Calculated properties

tetragonal Ba2FeNbO6 [P4/mmm, No. 123], (110)-plane biaxial strain: -0.8% by DFT (PBE) -> volume 13.8 Å³ per atom
CdI2, freestanding sheet, biaxial in-plane strain ε = +0.8% by DFT-LDA -> electron affinity 4.09 eV
rhombohedral ordered Mg0.5Zn0.5O [R3m, No. 160], uniaxial strain ∥ [11-20]: +1.2% by DFT (PBE) -> mean transverse strain -0.417 %
orthorhombic Al3PAs2 [Imm2, No. 44] by PET-MAD-S 1.6 (machine-learned potential) (remark: without LO-TO splitting) -> top optical phonon 413 cm⁻¹
Cs4GaTaCl12 [R-3m] by HSE03 -> calculated smallest direct gap 2.125 eV
hexagonal NbP [P6_3/mmc, No. 194] by DFT (PBEsol) -> density 6.534 g/cm³, mean distance to the nearest neighbour 2.515 Å, lattice constant a 3.401 Å, lattice constant c 6.286 Å, mean distance from the P site to its 6 nearest neighbours 2.515 Å [experimental value: NbP (tetragonal, I41md): density = 6.5 g/cm³ (298 K)]
ordered Zr0.5Ti0.5SnS4, freestanding sheet by DFT (PBEsol) -> lattice constant a 6.193 Å, lattice constant b 7.231 Å, mean distance to the nearest neighbour 2.463 Å, height between the outermost atoms 2.936 Å, shortest distance from Ti to its first shell of neighbours 2.372 Å, longest distance from Ti to its first shell of neighbours 2.550 Å
SnGeO4 [Cmmm], -3% uniaxial strain along [001] by DFT (PBEsol) -> longest distance from Sn to its first shell of neighbours 2.092 Å, mean transverse strain 1.066 %
monoclinic CdHgZnS3 [Cm, No. 8] by HSE06@PBE -> calculated band gap 1.63 eV
cubic Rh [Fm-3m, No. 225] by r2SCAN+rVV10 -> volume 13.7 Å³ per atom [experimental value: volume = 13.75 Å³/atom (diffraction)]
CoCu [P4/nmm] by PET-OMat-S (machine-learned potential) -> bulk modulus 162 GPa
Sc2InN3 [C2/m], +0.75% uniaxial strain along [001] by PET-OMat-S (machine-learned potential) -> volume 12.1 Å³ per atom
TiWO5 [Pm], at 7.5 GPa by PET-OMat-S (machine-learned potential) -> volume 11.8 Å³ per atom
monoclinic TeSe11 [C2, No. 5], (001)-plane biaxial strain: -1.2% by HSE06@PBE -> calculated smallest direct gap 0.753 eV
rhombohedral Co6Cu [R-3m, No. 166], (0001)-plane biaxial strain: -2% by DFT (PBEsol) -> volume 10.2 Å³ per atom
orthorhombic Sr2OBr2 [Cmmm, No. 65] by HSE06@PBE -> calculated band gap 4.71 eV
hexagonal TiAl3C3 [P6_3/mmc, No. 194] by DFT (PBE) -> lattice constant a 3.310 Å, lattice constant c 16.34 Å, density 3.531 g/cm³, mean distance to the nearest neighbour 2.042 Å, shortest distance from Al to its first shell of neighbours 1.911 Å, longest distance from Al to its first shell of neighbours 2.034 Å
rhombohedral TlSbO3 [R-3, No. 148] by DFT (PBEsol) -> calculated band gap 2.47 eV
orthorhombic SbSI [Pnma, No. 62], strained +4.5% in shear between [010] and [100] by PBE+D3(BJ) -> hole mass (harmonic mean over directions) 0.479 m_e, energy relative to the unstrained cell 2.014 meV/atom, shear stress 0.504 GPa
trigonal TiPt2Se6 [P-3m1, No. 164] by PBE+D3(BJ) -> calculated band gap 0.00 eV
trigonal Ag5InAsO6 [P312, No. 149], (0001)-plane biaxial strain: +1.5% by SevenNet-0 (machine-learned potential) -> volume 14.2 Å³ per atom
cubic RbCdF3 [Pm-3m, No. 221] by GW (G0W0 from PBEsol) -> calculated smallest direct gap 7.819 eV
orthorhombic GeSc2Se2Te2 [Imm2, No. 44], +1% uniaxial deformation along [010], cell otherwise fixed by DFT (PBEsol) -> energy relative to the unstrained cell 0.978 meV/atom, uniaxial stress, positive in tension 1.441 GPa
tetragonal ordered PbZr0.5Ti0.5O3 [P4/mmm, No. 123], P = 5 GPa by r2SCAN+rVV10 -> volume 12.8 Å³ per atom